Calculations on the (11-20) surface of CSi2 (P3m1) (4.8 Å film) with PBEsol yield an electronic density of states near the Fermi level (within about 0.2 eV) of 0.372 states/eV per atom. With optB86b-vdW, we obtain for a neutral native vanadium interstitial in VNiSi (F-43m, No. 216) (24-atom supercell) (remark: doubtful: the average over energy may be far from the value at the Fermi level itself, and can even change the other way) an electronic density of states near the Fermi level (within about 0.4 eV) of 1.081 states/eV per atom. With PBEsol, we obtain for Ga substituting for Cd in CdZnSe2 (R3m) (1 in 7) a calculated largest eigenvalue gap in the neighborhood of the Fermi level of 0.481 eV and a calculated energy gap between occupied and unoccupied states of 0.000 eV. Experimentally, undoped CdZnSe2 (alloy, F-43m) has a band gap of 2.1 eV (experimental value quoted from Adachi's 2009 compilation). Calculations on a (111)-oriented film of Sc (approximately 8 Å thick) with r2SCAN yield a work function φ of 3.74 eV. With PBEsol, we obtain for Sn at the As position (site 3 of 5) in Al6PAs5 (Cm, No. 8) (1 out of 10) (remark: doubtful) a net magnetic moment of the simulation cell (spin only) of 0.442 Bohr magnetons and a largest atomic spin magnetic moment of 0.073 Bohr magnetons. Calculations on a free-standing 2D crystal of WMoAs2I2 (Pm, No. 6) (2 ML) with PBE+D3(BJ) yield an energy of cleavage of 0.60 J/m². With PBE, we obtain for a SnGeO4(100) slab (Cmmm, No. 65) (thickness t = 12.9 Å) an electron affinity (EA) of 7.56 eV. With RPBE, we obtain for LiCd (P-6m2, No. 187) an electronic density of states near the Fermi level (within about 0.4 eV) of 0.387 states/eV per atom. Calculations on a neutral Ni antisite on the Hf site (site 1 of 2) in Hf4Ni4Si3Ge (P-43m, No. 215) (24-atom simulation cell, with respect to the elemental phases) with SevenNet-0 (machine-learned potential) yield an E_f of 2.66 eV. Calculations on TiO2 (Pnma, No. 62) with LAK (remark: doubtful: it includes the strain energy of another functional's geometry) yield a formation energy from the elements of -3.34 eV per atom. Experiment gives TiO2 (P42/mnm) a formation enthalpy of -943.9 kJ/mol (298 K, CODATA review of thermochemical data). With LDA, we obtain for the (110) surface of LiPd2Sn (Fm-3m) (4.4 Å film) an electronic density of states near the Fermi level (within about 0.2 eV) of 0.443 states/eV per atom. Calculations on a neutral Kr interstitial in GeSi5N8 (Pm) (28-atom cell) with PBEsol yield a calculated largest eigenvalue gap in the neighborhood of the Fermi level of 3.951 eV and a calculated energy gap between occupied and unoccupied states of 3.951 eV.